Calculated properties

Q: What does PET-OMat-S (machine-learned potential) give for CdPtNiZn (I-4m2, No. 119) (remark: without LO-TO splitting)?
A: The top optical phonon is 198 cm⁻¹.

Task: estimate the BEEF-vdW result for NbAg4 (I4/m) (remark: without LO-TO splitting).
Answer: top optical phonon 168 cm⁻¹

Q: What does HSE06 give for CoSi (cobalt monosilicide) (Pnma, No. 62) (-1.2% biaxial strain in the (001) plane) (remark: without LO-TO splitting)?
A: The top optical phonon is 464 cm⁻¹.
Experimentally, unstrained CoSi (B20 cubic, P213) has a highest zone-centre phonon of 423.4 cm⁻¹ (single crystal, 40 K, inelastic neutron scattering).

Q: What does HSE06 give for MgZrNi2 (Fm-3m) (+0.75% shear strain between [001] and [110]) (remark: without LO-TO splitting)?
A: The top optical phonon is 298 cm⁻¹.

Q: What does PBEsol give for Co2HfSi2 (I4/mmm, No. 139) (remark: without LO-TO splitting)?
A: The top optical phonon is 533 cm⁻¹.

Task: estimate the PBEsol result for ZrMo5 (Cmmm) (remark: without LO-TO splitting).
Answer: top optical phonon 262 cm⁻¹

Task: estimate the PBEsol result for Fe6ZnGe (P4/mmm, No. 123) (+1.6% biaxial strain in the (001) plane, other dimensions held) (remark: without LO-TO splitting).
Answer: top optical phonon 288 cm⁻¹

Task: estimate the r²SCAN result for Zn2Ge (Fm-3m, No. 225) (remark: without LO-TO splitting).
Answer: top optical phonon 163 cm⁻¹